Simulation summary

* W2MoS4Te2 (Cm): rev-vdW-DF2 mean atomic volume 20.4 Å3/atom
* La10Ag8ZnPt (I4/mmm): r2SCAN meta-GGA mean atomic volume 27.3 Å3/atom
* RuAl2 (I4/mmm, tetragonal), under uniaxial strain of -0.5% in the [001] direction: MACE-MPA-0 (machine-learned potential) mean atomic volume 13.8 Å3/atom
* Ba3Sn2Ge2 (Immm): r2SCAN meta-GGA mean atomic volume 34.5 Å3/atom
* Cu4P3S4 (P-1, triclinic), -0.8% biaxial strain parallel to (001): MACE-MPA-0 (machine-learned potential) mean atomic volume 18.9 Å3/atom
* CoIrPt4Al8 (C2/m, monoclinic), -1.6% biaxial strain parallel to (010): DFT (PBEsol) mean atomic volume 14.5 Å3/atom
* Mg3Cd2HgSe6 (P3m1, trigonal), at 8 GPa: BLYP mean atomic volume 25.9 Å3/atom
* ε1-copper germanide (Pmmn, orthorhombic), under uniaxial strain of +1% in the [100] direction: r2SCAN meta-GGA mean atomic volume 12.4 Å3/atom
* HfVCo2B6 (C2/m, monoclinic): MACE-MPA-0 (machine-learned potential) mean atomic volume 8.5 Å3/atom
* Cd5ZnS5Se (Cm): r2SCAN meta-GGA mean atomic volume 24.9 Å3/atom
* iron monoboride (Cmcm, orthorhombic), under uniaxial strain of +0.5% in the [010] direction: CHGNet 0.3.0 (machine-learned potential) mean atomic volume 8.0 Å3/atom; vs experimental value: unstrained FeB (Pnma): volume = 8.23 Å³/atom (300 K, diffraction)
* Y2CoCu (P4/mmm, tetragonal): HSE06 hybrid DFT (remark: not the ground state; doubtful) mean atomic volume 21.1 Å3/atom
* LiYI4 (C2/m, monoclinic): r2SCAN+D3(BJ) mean atomic volume 37.5 Å3/atom
* C6H14N2 (P21/c, monoclinic): r2SCAN+D3(BJ) mean atomic volume 7.5 Å3/atom; vs experimental value: volume = 8.56 Å³/atom (170 K, diffraction)
* Te2SeSO8 (Cm), -1.6% uniaxial strain along [100]: DFT (PBEsol) mean atomic volume 14.8 Å3/atom
* NbPt (R-3m): r2SCAN meta-GGA mean atomic volume 16.4 Å3/atom